orthorhombic Sn3O4 (100) in Pbam, no. 55, 10.9 Å film by vdW-DF-C09 → ionization potential (IP) 5.41 eV
rhombohedral B2PSb (11-20) in R3m, no. 160, 8.6 Å film by rev-vdW-DF2 → ionization potential (IP) 5.17 eV
tetragonal AgLaOSe (100) in P4/nmm, no. 129, 6.1 Å film by DFT-PBEsol → ionization potential (IP) 3.66 eV
Sr2SbBr, (001)-oriented film, about 10 Å thick ({100} on the underlying cubic axes), with P for the outermost Sb by DFT-HSE06 → ionization potential (IP) 3.76 eV
monoclinic Pt3TeS2Se3 in Cm, no. 8, two-dimensional crystal, 2 layers by BEEF-vdW (remark: doubtful) → ionization potential (IP) 5.09 eV
Cu2MgSe2, (11-20)-oriented film, about 8 Å thick (on the ordered crystal's own axes), with Te for the outermost Se by HSE12 → ionization potential (IP) 5.09 eV
SrGeF, (11-20)-oriented film, about 8 Å thick (on the ordered crystal's own axes), with Pb for the outermost Ge by DFT-PBEsol → ionization potential (IP) 3.49 eV
monoclinic Pb2O3 (001) in P2_1/c, no. 14, 14.4 Å film by DFT (LDA) → ionization potential (IP) 5.91 eV
tetragonal CuBaSeF (100) in P4/nmm, no. 129, 8.3 Å film by vdW-DF2 → ionization potential (IP) 3.84 eV; vs experimental value: CuBaSeF (P4/nmm): ionisation energy = 5.17 eV (film, XPS/UPS)
monoclinic Bi4S5Se (010) in C2/m, no. 12, 4.0 Å film by SCAN → ionization potential (IP) 5.73 eV
Au2BrI, two-dimensional crystal by MS2 (remark: doubtful) → ionization potential (IP) 4.89 eV
Tl2SeBr6 in I4/m, (101) surface, 17.7 Å film by DFT-PBEsol → ionization potential (IP) 6.45 eV